Relaxed structures from a DFT study of V on C's site in SiC (F-43m); V relaxed off the site, like an interstitial beside a vacancy

They can include metastable forms, forms that only their symmetry keeps from distorting, and reference structures, such as a clean host or a free molecule. Many lattices were held, and may come from another functional.

A supercell with the defect (31 C, 32 Si and 1 V atoms, charge +1, net moment 2 μB), relaxed in r2SCAN:
64
Lattice="0 8.7081 0 -8.7081 0 0 0 0 8.7081" pbc="T T T"
Si -4.302 0.016 0.007
Si -4.326 4.387 0.001
Si -6.538 6.462 0.007
V -6.868 0.289 0.339
C -3.264 1.1 1.101
C -1.052 3.227 1.064
C -5.392 3.344 1.11
C -7.63 5.435 1.1
C -3.254 5.435 1.1
C -5.438 7.611 1.122
C -1.161 7.573 1.107
Si -8.592 2.064 2.062
Si -4.352 2.188 2.186
Si -2.147 4.327 2.172
Si -6.521 4.367 2.197
Si -4.338 6.522 2.203
Si -0.005 6.529 2.183
Si -2.189 8.704 2.196
Si -6.419 8.648 2.487
C -1.05 1.068 3.228
C -7.594 3.227 3.23
C -3.249 3.263 3.261
C -5.437 5.446 3.281
C -1.08 5.431 3.258
C -7.637 7.573 3.34
C -3.265 7.619 3.283
C -5.372 1.126 3.371
Si -2.15 2.175 4.328
Si -8.703 4.327 4.325
Si -2.172 6.518 4.35
Si -4.318 0 4.395
Si -6.523 2.201 4.378
Si -4.338 4.353 4.352
Si -6.528 6.501 4.384
Si -0.018 8.704 4.367
C -7.631 1.1 5.442
C -3.26 1.103 5.438
C -1.083 3.263 5.427
C -7.631 5.435 5.432
C -3.264 5.445 5.442
C -1.105 7.619 5.443
C -5.439 3.287 5.451
C -5.441 7.616 5.452
Si -6.538 0.016 6.48
Si -2.217 0 6.496
Si -4.351 2.201 6.529
Si -0.008 2.188 6.53
Si -6.532 4.387 6.504
Si -2.174 4.353 6.516
Si -4.353 6.531 6.531
Si -0.025 6.522 6.516
C -5.44 1.099 7.618
C -1.193 1.126 7.55
C -7.64 3.345 7.57
C -3.273 3.287 7.617
C -1.103 5.446 7.615
C -5.438 5.451 7.615
C -7.652 7.611 7.616
C -3.274 7.616 7.619
Si -0.309 8.648 8.598
Si -2.2 2.201 8.7
Si -6.476 2.434 8.654
Si -0.019 4.367 8.699
Si -2.206 6.501 8.706

A supercell with the defect (107 C, 108 Si and 1 V atoms, charge +1, net moment 2 μB), relaxed in r2SCAN:
216
Lattice="0 13.0622 0 -13.0622 0 0 0 0 13.0622" pbc="T T T"
Si -8.653 0.018 0.012
Si -6.524 2.19 0.002
Si -10.884 6.537 -0.001
Si -6.522 6.543 0.001
Si -8.703 8.706 0.009
Si -4.366 8.698 0
Si -0.015 8.697 -0.001
Si -10.894 10.812 0.009
Si -6.53 10.881 0.008
V -11.238 0.296 0.353
C -7.612 1.101 1.105
C -3.271 1.087 1.085
C -1.049 3.224 1.054
C -5.441 3.271 1.091
C -9.736 3.351 1.107
C -11.972 5.447 1.087
C -3.253 5.429 1.086
C -7.598 5.468 1.094
C -9.796 7.623 1.093
C -5.439 7.616 1.093
C -1.094 7.616 1.09
C -11.987 9.782 1.102
C -7.621 9.798 1.099
C -3.29 9.775 1.092
C -1.17 11.914 1.101
C -9.796 11.968 1.122
C -5.447 11.974 1.093
Si -12.942 2.061 2.057
Si -6.522 0.001 2.192
Si -8.698 2.192 2.191
Si -4.354 2.178 2.177
Si -2.149 4.325 2.164
Si -10.872 4.38 2.189
Si -6.523 4.363 2.182
Si -8.7 6.539 2.183
Si -4.344 6.523 2.178
Si 0.001 6.53 2.176
Si -10.884 8.697 2.192
Si -6.525 8.703 2.186
Si -2.183 8.702 2.18
Si -8.695 10.877 2.21
Si -4.361 10.879 2.182
Si -0.01 10.876 2.187
Si -2.2 13.053 2.186
Si -10.766 12.999 2.501
C -1.046 1.057 3.223
C -11.939 3.224 3.226
C -5.44 1.091 3.271
C -7.611 3.275 3.274
C -3.249 3.255 3.254
C -5.432 5.441 3.268
C -1.077 5.426 3.254
C -9.789 5.456 3.277
C -11.976 7.616 3.271
C -7.613 7.619 3.273
C -3.261 7.611 3.267
C -9.795 9.788 3.279
C -5.441 9.791 3.273
C -1.094 9.794 3.271
C -11.987 11.914 3.347
C -7.608 11.974 3.284
C -3.277 11.968 3.274
C -9.709 1.121 3.383
Si -2.148 2.166 4.325
Si -13.049 4.325 4.326
Si -4.34 4.349 4.348
Si -2.17 6.518 4.347
Si -4.355 -0.001 4.361
Si -10.869 2.195 4.388
Si -6.522 2.183 4.363
Si -8.701 4.363 4.363
Si -10.883 6.533 4.362
Si -6.522 6.529 4.357
Si -8.7 8.701 4.365
Si -4.35 8.701 4.356
Si -0.003 8.702 4.36
Si -10.877 10.843 4.404
Si -6.521 10.878 4.367
Si -2.183 10.882 4.36
Si -8.653 13.058 4.419
Si -0.009 13.053 4.377
C -11.97 1.087 5.448
C -3.252 1.087 5.429
C -5.433 3.269 5.441
C -1.077 3.255 5.426
C -11.972 5.429 5.43
C -7.613 5.446 5.447
C -3.259 5.438 5.436
C -5.439 7.617 5.445
C -1.09 7.611 5.438
C -3.267 9.791 5.444
C -7.589 1.096 5.477
C -9.788 3.281 5.462
C -9.795 7.62 5.451
C -11.978 9.775 5.467
C -7.617 9.795 5.451
C -9.788 11.966 5.461
C -5.441 11.973 5.451
C -1.097 11.968 5.454
Si -10.883 -0.001 6.54
Si -6.518 0 6.547
Si -2.184 -0.001 6.532
Si -8.699 2.184 6.543
Si -4.346 2.179 6.523
Si 0 2.178 6.531
Si -2.171 4.349 6.517
Si -10.883 4.363 6.537
Si -6.523 4.357 6.53
Si -8.703 6.533 6.534
Si -4.35 6.527 6.527
Si -0.001 6.523 6.521
Si -10.885 8.698 6.543
Si -6.527 8.705 6.535
Si -2.179 8.701 6.527
Si -8.702 10.879 6.546
Si -4.355 10.88 6.532
Si -0.005 10.879 6.539
C -9.797 1.093 7.625
C -5.442 1.094 7.619
C -1.094 1.091 7.617
C -11.976 3.271 7.618
C -7.615 3.273 7.623
C -3.264 3.269 7.61
C -5.44 5.445 7.618
C -1.091 5.441 7.609
C -9.796 5.451 7.623
C -11.978 7.616 7.616
C -7.619 7.623 7.623
C -3.268 7.617 7.616
C -9.799 9.795 7.628
C -5.445 9.796 7.622
C -1.096 9.791 7.618
C -11.978 11.974 7.624
C -7.619 11.975 7.629
C -3.274 11.973 7.618
Si -8.707 0.007 8.709
Si -4.37 0 8.695
Si -0.015 0.001 8.699
Si -10.887 2.19 8.701
Si -6.531 2.185 8.708
Si -2.186 2.183 8.699
Si -8.703 4.365 8.705
Si -4.353 4.357 8.7
Si -0.005 4.363 8.7
Si -10.886 6.543 8.699
Si -6.529 6.534 8.706
Si -2.18 6.529 8.699
Si -8.708 8.711 8.711
Si -4.358 8.705 8.704
Si -0.009 8.703 8.702
Si -10.893 10.881 8.707
Si -6.534 10.884 8.711
Si -2.189 10.878 8.698
C -11.99 1.101 9.789
C -7.629 1.096 9.806
C -3.3 1.096 9.766
C -9.799 3.277 9.793
C -5.446 3.273 9.792
C -1.097 3.275 9.788
C -3.27 5.446 9.79
C -11.979 5.468 9.775
C -7.619 5.451 9.797
C -9.799 7.627 9.797
C -5.446 7.623 9.796
C -1.096 7.619 9.79
C -11.985 9.798 9.798
C -7.625 9.801 9.802
C -3.274 9.795 9.794
C -9.802 11.973 9.799
C -5.452 11.975 9.796
C -1.107 11.974 9.785
Si -10.897 0.018 10.83
Si -10.881 4.403 10.847
Si -2.242 13.058 10.83
Si -6.532 0.007 10.884
Si -8.71 2.203 10.887
Si -4.366 2.184 10.876
Si -0.014 2.192 10.876
Si -6.528 4.365 10.88
Si -2.186 4.363 10.878
Si -8.704 6.544 10.881
Si -4.357 6.533 10.88
Si -0.006 6.539 10.877
Si -10.894 8.706 10.88
Si -6.534 8.711 10.885
Si -2.188 8.701 10.877
Si -8.71 10.889 10.887
Si -4.369 10.879 10.879
Si -0.033 10.877 10.872
C -1.206 1.121 11.886
C -11.992 3.351 11.913
C -9.803 1.097 11.98
C -5.448 1.093 11.974
C -7.616 3.277 11.976
C -3.285 3.281 11.965
C -9.791 5.458 11.968
C -5.446 5.451 11.973
C -1.1 5.456 11.966
C -11.978 7.623 11.973
C -7.62 7.627 11.976
C -3.274 7.62 11.972
C -9.796 9.795 11.973
C -5.451 9.795 11.976
C -1.102 9.788 11.972
C -12.007 11.968 11.973
C -7.622 11.973 11.979
C -3.284 11.966 11.965
Si -0.324 12.999 12.943
Si -2.211 2.195 13.047
Si -10.831 2.443 13.008
Si -0.012 4.38 13.049
Si -4.363 -0.001 13.06
Si -8.67 4.403 13.058
Si -4.36 4.363 13.06
Si -2.185 6.533 13.06
Si -2.227 10.843 13.054

A supercell with the defect (31 C, 32 Si and 1 V atoms, charge +1, net moment 2 μB), relaxed in HSE06 with r2SCAN's correction to the forces for the k-mesh:
64
Lattice="0 8.6873 0 -8.6873 0 0 0 0 8.6873" pbc="T T T"
Si -4.296 0.018 0.008
Si -4.317 4.379 0.002
Si -6.525 6.45 0.009
V -6.856 0.288 0.341
C -3.26 1.097 1.101
C -1.049 3.215 1.064
C -5.381 3.337 1.111
C -7.616 5.421 1.1
C -3.25 5.422 1.101
C -5.432 7.598 1.125
C -1.164 7.553 1.107
Si -8.566 2.054 2.051
Si -4.343 2.184 2.182
Si -2.142 4.317 2.167
Si -6.507 4.358 2.193
Si -4.33 6.509 2.198
Si -0.007 6.515 2.178
Si -2.186 8.684 2.191
Si -6.409 8.631 2.485
C -1.047 1.064 3.218
C -7.579 3.215 3.22
C -3.244 3.255 3.255
C -5.428 5.433 3.276
C -1.081 5.417 3.253
C -7.623 7.553 3.336
C -3.261 7.6 3.279
C -5.362 1.123 3.367
Si -2.144 2.17 4.316
Si -8.682 4.317 4.314
Si -4.329 4.343 4.342
Si -2.168 6.503 4.34
Si -4.309 0.002 4.387
Si -6.509 2.198 4.368
Si -6.514 6.487 4.376
Si -0.019 8.684 4.358
C -7.617 1.097 5.432
C -3.255 1.101 5.427
C -5.43 3.279 5.44
C -1.083 3.255 5.416
C -7.617 5.422 5.422
C -3.259 5.431 5.431
C -5.432 7.598 5.443
C -1.107 7.6 5.433
Si -6.524 0.018 6.468
Si -2.215 0.002 6.481
Si -4.342 2.197 6.514
Si -0.01 2.184 6.515
Si -2.17 4.343 6.501
Si -6.518 4.379 6.489
Si -4.344 6.517 6.516
Si -0.026 6.509 6.502
C -1.195 1.123 7.534
C -5.434 1.102 7.606
C -7.626 3.337 7.553
C -3.269 3.279 7.601
C -5.429 5.439 7.601
C -1.104 5.433 7.6
C -7.641 7.598 7.604
C -3.271 7.598 7.604
Si -6.461 2.434 8.633
Si -0.313 8.631 8.581
Si -2.197 2.198 8.68
Si -0.021 4.358 8.679
Si -2.204 6.487 8.686

A supercell with the defect (31 C, 32 Si and 1 V atoms, charge +1, net moment 2 μB), relaxed in PBEsol with r2SCAN's correction to the forces for the k-mesh:
64
Lattice="0 8.7165 0 -8.7165 0 0 0 0 8.7165" pbc="T T T"
Si -4.332 4.391 0.002
Si -6.549 6.475 0.011
Si -2.215 6.515 0.003
Si -4.28 8.71 0.024
V -6.761 0.25 0.223
C -3.264 1.104 1.106
C -1.054 3.233 1.073
C -5.399 3.355 1.127
C -7.644 5.445 1.106
C -3.267 5.443 1.108
C -5.442 7.618 1.124
C -1.177 7.576 1.121
Si -8.624 2.09 2.087
Si -4.362 2.19 2.189
Si -2.156 4.337 2.18
Si -6.532 4.381 2.204
Si -4.357 6.528 2.213
Si -0.008 6.546 2.187
Si -2.197 8.709 2.202
Si -6.493 8.649 2.434
C -1.055 1.069 3.234
C -7.611 3.233 3.233
C -5.409 1.111 3.342
C -3.259 3.263 3.267
C -1.088 5.437 3.267
C -5.451 5.451 3.298
C -3.277 7.625 3.29
C -7.659 7.576 3.356
Si -2.155 2.179 4.334
Si -0.001 4.337 4.335
Si -4.334 0.003 4.387
Si -6.533 2.2 4.371
Si -4.346 4.355 4.359
Si -6.541 6.515 4.394
Si -2.178 6.525 4.358
Si -0.023 8.709 4.376
C -7.644 1.104 5.443
C -3.265 1.105 5.444
C -1.088 3.263 5.438
C -7.645 5.443 5.447
C -5.453 3.283 5.453
C -3.273 5.446 5.452
C -5.443 7.626 5.458
C -1.111 7.625 5.456
Si -2.208 0.003 6.513
Si -4.35 2.214 6.529
Si -0.01 2.19 6.541
Si -6.54 4.392 6.511
Si -2.18 4.355 6.525
Si -4.36 6.539 6.539
Si -0.034 6.528 6.536
Si -6.561 8.71 6.46
C -5.461 1.143 7.64
C -1.163 1.111 7.588
C -3.274 3.283 7.632
C -7.664 3.356 7.578
C -5.448 5.453 7.627
C -1.119 5.451 7.63
C -7.661 7.618 7.622
C -3.279 7.626 7.622
Si -6.468 2.478 8.646
Si -2.192 2.2 8.712
Si -0.025 4.381 8.711
Si -0.255 8.649 8.673
